SiTeI<sub>2</sub> (Pna2<sub>1</sub>, #33) by HSE06 -> theoretical E<sub>gap</sub> 3.07 eV
CoPd5ZnS2 (I-4m2) by PBEsol -> heat of formation -0.34 eV per atom
ordered In<sub>0.5</sub>Al<sub>0.5</sub>Bi (R-3m, #166) by r²SCAN+rVV10 -> average volume per atom 35.4 Å3/atom
GdNbSiN<sub>4</sub> (C2/c, #15) by r2SCAN -> theoretical smallest direct gap 2.41 eV
PdCu<sub>2</sub>Sb<sub>2</sub> (P2<sub>1</sub>/m, #11) by r²SCAN+rVV10 -> mass density 8.52 g/cm^3, E<sub>compound</sub> − E<sub>competing</sub> phases 97 meV/atom, crystal binding energy relative to isolated atoms 3.78 eV per atom, DOS(E<sub>F</sub>) 0.32 per eV per atom
BaSrCrRuO<sub>6</sub> (P6<sub>3</sub>mc, #186) by r2SCAN -> E<sub>compound</sub> − E<sub>competing</sub> phases 15 meV/atom
MnNiAl<sub>2</sub> (P4/mmm, #123) by r2SCAN -> maximum atomic magnetic moment μ<sub>max</sub> 3.05 Bohr magnetons, magnetization 0.66 T, absolute spin polarisation at the Fermi level 6 %, FM stabilisation energy against the most favourable competing order 14 meV per magnetic atom; vs experimental value: Ni0.5Mn0.5Al (alloy, Pm-3m): saturation moment per atom = 0.385 μB (4 K, vibrating sample magnetometry)
Cu<sub>3</sub>ZnBeO<sub>5</sub> (Pmna, #53) by r²SCAN+U -> theoretical E<sub>gap</sub> 1.65 eV
Sr<sub>2</sub>Gd<sub>2</sub>O<sub>5</sub> (P-3m1, #164) by r2SCAN -> average volume per atom 15.6 Å3/atom
MnGaAlTe<sub>3</sub>Se (Pmn2<sub>1</sub>, #31) by r²SCANh -> mass density 4.80 g/cm^3, E<sub>compound</sub> − E<sub>competing</sub> phases 41 meV/atom
YZnGaO<sub>4</sub> (P2/m, #10) by r2SCAN -> net spin moment 0.00 μ_B/atom
cubic antiperovskite Sr<sub>3</sub>BiN, temperature: 900, bands: hse06, doping: 20 by r²SCAN's bands fitted to HSE06's (with spin-orbit coupling) -> band gap E<sub>g</sub> used in the calculation (HSE06 including spin–orbit interaction, overlap counted as negative) 0.60 eV
CaAgAs (Pnma) by r²SCAN+rVV10 -> average volume per atom 21.1 Å3/atom; vs experimental value: CaAgAs (P-62m): volume = 21.32 Å³/atom (diffraction)
Ti<sub>3</sub>SiN<sub>2</sub> (P6<sub>3</sub>/mmc, #194) by r2SCAN -> mass density 4.89 g/cm^3, E<sub>compound</sub> − E<sub>competing</sub> phases 42 meV/atom, crystal binding energy relative to isolated atoms 6.23 eV per atom, DOS(E<sub>F</sub>) 0.39 per eV per atom
Cu2ThO4 (I41/a) by r2SCAN -> theoretical E<sub>gap</sub> 1.19 eV
ScAs<sub>3</sub>S<sub>6</sub> (R3, #146) by r²SCAN+rVV10 -> net spin moment 0.00 μ_B/atom